Calculated properties

molybdenum phosphide [P-6m2] (+1.6% uniaxial strain along [11-20], other dimensions held) was studied in r²SCAN, where its density of states within about 0.2 eV of the Fermi energy equals 0.398 states/eV per atom and its mean Fermi speed equals 6.117 10⁵ m/s.

B2 HfRu [Pm-3m] was studied in optB88-vdW, where its density of states within about 0.2 eV of the Fermi energy equals 0.244 states/eV per atom, its mean Fermi speed equals 6.755 10⁵ m/s, its GH equals 96.53 GPa, its E_Hill equals 249.4 GPa, its C11 equals 379.6 GPa and its C12 equals 109.7 GPa.

When NiFe (alloy, Fm-3m) is measured, the ordered moment is 2.6 μB (for Fe, neutron diffuse scattering). Within WC, NiFe [R-3m] is found to have a density of states within about 0.2 eV of the Fermi energy of 0.917 states/eV per atom, a mean Fermi speed of 3.424 10⁵ m/s, a spin polarization P close to the Fermi level of -57.17 % and a highest spin magnetic moment among all atomic sites of 2.539 μ_B.

Within PBE, W2Si3C5 [R3m] (+1% uniaxial strain along [0001]) is found to have a density of states within about 0.2 eV of the Fermi energy of 0.271 states/eV per atom.

Within PBEsol, NbWGeSi3 [Amm2] (+3.6% biaxial strain in the (100) plane) is found to have a density of states within about 0.2 eV of the Fermi energy of 0.289 states/eV per atom, a strain energy of 53.26 meV atom⁻¹ and a mean in-plane stress σ∥ (positive = tensile) of 15.22 GPa.

W5Co3Pt2 [P4/mmm] was studied in PBE, where its density of states within about 0.2 eV of the Fermi energy equals 0.673 states/eV per atom.

Cu3ZnO4 [Pmm2] was studied in vdW-DF-cx, where its density of states within about 0.2 eV of the Fermi energy equals 0.599 states/eV per atom.

Al2NAs [P3m1] (on the lattice of Al2NP) was studied in PBE+D4, where its density of states within about 0.2 eV of the Fermi energy equals 0.287 states/eV per atom.